Formula, Space group, Case, Theory, Remark, Result, observed
Na2BiSbO4, C2, -, r2SCAN, -, static k value 17, -
Br2GeLa2, P-3m1, -, MS0, -, directionally averaged hole effective mass (harmonic mean) 0.902 m₀, -
HfO8Ta3, I4/mmm, -, HSE06, "doubtful: the cells may differ in a second way, such as a distortion that only some of them made, so their differences needn't come from the stated change", density of states within about 0.4 eV of the Fermi energy 0.653 states/eV per atom, -
Ba5AuZn4, P4/mmm, -, WC, -, density of states within about 0.2 eV of the Fermi energy 0.741 states/eV per atom, -
GaRhSc, Pnma, -, MACE-MPA-0 (machine-learned potential), -, cell volume per atom 17 A^3/atom, -
NaTlO, Pmmn, -, MACE-MPA-0 (machine-learned potential), doubtful: it relaxed to a cell whose proportions differ from the given one's by over 8%, bulk modulus K 17 GPa, -
UIrSb, F-43m, -, r2SCAN, -, net spin moment 0.7 μB per atom, -
Mn5Pd, P-62m, -, optB88-vdW, -, cell volume per atom 11 A^3/atom, -
CuMo14Nb, Cmmm, pressure: 6 GPa, PBEsol, -, cell volume per atom 15 A^3/atom, -
rhombohedral AlBiO3, R3c, "(11-20) biaxial strain, ε∥ = +1%, ε⊥ = 0", HSE06, -, computed lowest direct band-gap energy E_dir 4.249 eV, -
CS2 (carbon disulfide), P42/mnm, pressure: 6 GPa, HISS, doubtful, directionally averaged hole effective mass (harmonic mean) 0.561 m₀, -
LaLu2Co2B2O3, I4/mmm, -, r2SCAN+rVV10, -, density of states within about 0.2 eV of the Fermi energy 0.266 states/eV per atom, -
H2O2U, R-3m, -, TASK, doubtful, directionally averaged hole effective mass (harmonic mean) 0.774 m₀, -
AuMoPt, Cmmm, keeping the MoPdPt lattice, LDA, -, density of states within about 0.2 eV of the Fermi energy 0.696 states/eV per atom, -
Mg2Se2Te5Zn5, R3m, -, optB88-vdW, -, formation energy per atom -0.6 eV/atom, -
Al2Co, Fm-3m, -, HSE06, without LO-TO splitting, highest optical phonon frequency at Γ 334 cm^-1, -
AlAuS2, P42/m, -, LDA, -, computed bandgap energy 3.2 eV, -
Cu2P2U, P-3m1, -, AM05, -, density of states within about 0.2 eV of the Fermi energy 0.981 states/eV per atom; spin polarisation of the electronic states near the Fermi level 98.24 %; max. atomic spin moment ms 1.890 μB, ordered moment = 2 μB (for U)
SiCl4 (silicon tetrachloride), I-43m, pressure: 1 GPa, LDA, -, directionally averaged hole effective mass (harmonic mean) 1.856 m₀, -
In2Mn, P4/mmm, -, LDA, -, net spin moment 0.9 μB per atom, -
C12H16Cl2CuN4O8, P-1, -, HSE06+D3(BJ), -, formation energy per atom -0.1 eV/atom, -
Cl6PtSr, R-3m, keeping the SrPtBr6 lattice, r2SCAN+D3(BJ), -, average nearest-neighbour interatomic distance 2.431 Å; mean radius of the first coordination shell around the chlorine site 2.346 Å, -
Ag2F4O2Ru, C2/m, -, r2SCAN, -, cell volume per atom 15 A^3/atom, -
AlAs6Ga3In2, C222, "(001) biaxial strain, ε∥ = +3%, ε⊥ = 0", TM, -, computed bandgap energy 0.2 eV, -
ordered Sn1.5Si1.5N4, C2, -, HSE06, doubtful, directionally averaged hole effective mass (harmonic mean) 1.490 m₀, -
cubic calcium ruthenium trioxide, Pm-3m, -, HSE12s, -, computed bandgap energy 0.0 eV, "CaRuO3 (Pnma): band gap = 0 eV (a metal, no gap)"
ordered Cd0.2Hg0.6Zn0.2Te, R3m, -, MACE-MPA-0+D3(BJ) (machine-learned potential), -, bulk modulus K 41 GPa, -
Co2CuGa4Ir, R-3m, -, HSE12s, -, computed bandgap energy 0.0 eV, -
La2Rh4FeSb3, P-4m2, on the lattice of La2Rh4FeAs3, PBEsol, -, polycrystalline transverse sound velocity 2.386 km/s; Debye temperature derived from elastic moduli 307.8 K, -
MnFeGe, Pmmn, -, PBEsol, -, cell volume per atom 13 A^3/atom, -
Co5Pt4, I4/mmm, -, EAM (force field), -, bulk modulus K 221 GPa, -
C26H18N4Ni, Cmc21, at 6 GPa, rVV10, doubtful: the cell isn't fully relaxed, cell volume per atom 8 A^3/atom, "C26H18N4Ni (Cmc21) at ambient pressure: volume = 9.38 Å³/atom (150 K, diffraction)"